DFT results

compound	space group	theory	atomic volume [Å³/atom]	experiment
BaCuP	P63/mmc	PBE	24	-
KTi4As5	R-3m, no. 166	PBEsol	19	-
Al6CrGeO11(OH)3	P1, no. 1	r2SCAN+U	8	-
Cs2RbBiF6	Fm-3m	PBE0	24	volume = 22.96 Å³/atom (diffraction)
Zr2CAs	P6_3/mmc, no. 194	r2SCAN	16	-
beta-Ag2Te	-	r2SCAN+rVV10	23	volume = 22.56 Å³/atom (297 K, diffraction)
ScRhAl	P-62m, no. 189	r2SCAN	17	-
VO	Cm	r2SCAN+U	10	VO (Fm-3m): volume = 8.74 Å³/atom (diffraction)
CsI	Fm-3m, no. 225	r2SCAN	59	CsI (Pm-3m): volume = 47.62 Å³/atom (diffraction)
Na3Mo4O12	P4/mmm, no. 123	r2SCAN	12	-
Ba3Al8	Immm	PBE	28	-
Zr2HgGe2Te2	I4/mmm, no. 139	r2SCAN	25	-
LiCu5Si2	R-3m	r2SCAN	12	-
MnNi3P2	Pn-3m, no. 224	r2SCAN	12	-
MgGeF6	Fm-3m, no. 225	r2SCAN	13	-
Cs4TcAg3P4	P-43m	r2SCAN	28	-
CoNiAl2	P4/mmm, no. 123	r2SCAN	12	-
GdZnCl5	P4/n, no. 85	r2SCAN	27	-
Ba2SrMoO6	R-3, no. 148	r2SCAN	16	-
CeRhZn	Pnma	PBE	20	-
VMnFeAl	F-43m	r2SCAN	13	-
HgAt	I4/mmm, no. 139	r2SCAN+rVV10	37	-
NaLiMg2F6	Pmc2_1, no. 26	r2SCAN	11	-
RbK2SmV2O8	P-3m1, no. 164	r2SCAN+rVV10	17	-